First-principles data

- TaCoIrAl5 [P1]: hybrid DFT (HSE06) theoretical Eg 0.00 eV
- KrF3 [P21/c]: v2-sregTM theoretical lowest direct band-gap energy E_dir 2.848 eV
- SnSi2O6 [C222], at 5 GPa: DFT-PBEsol atomic volume 15.2 Å³/atom
- PdPt3Si8 [Pm-3m]: DFT-PBEsol atomic volume 15.9 Å³/atom
- Ag4SiGeS6 [Cm], at 4 GPa: DFT (LDA) hole effective mass mh* harmonically averaged over directions 0.824 m0
- In2SnS [I-42d]: MACE-MPA-0+D3(BJ) (machine-learned potential) bulk elastic modulus 50 GPa
- Hf3NbC2Si2 [P-3m1], P-3m1 order with 17% unlike pairs: WC (remark: doubtful: it includes the strain energy of another functional's geometry) ΔE vs. P3m1 order 0.435 meV atom⁻¹
- 1T-Nb2CS2, +0.75% shear strain between [1-100] and [0001]: optB88-vdW DOS near EF (about ±0.2 eV) 0.306 states/eV per atom
- In3Ga4SbAs6 [R3m]: DFT (r2SCAN) atomic volume 26.1 Å³/atom
- NbSbO5 [P4/nmm]: DFT (r2SCAN) GH 42.67 GPa, E_VRH 112.2 GPa, elastic stiffness c11 183.4 GPa, elastic stiffness c12 97.59 GPa, elastic stiffness c13 62.89 GPa
- trigonal BaSi2 [P-3m1]: DFT (r2SCAN) atomic volume 25.5 Å³/atom [expt.: volume = 25.20 Å³/atom (diffraction)]
- BeAg2SnTe3S [P1]: hybrid DFT (HSE06) theoretical Eg 1.35 eV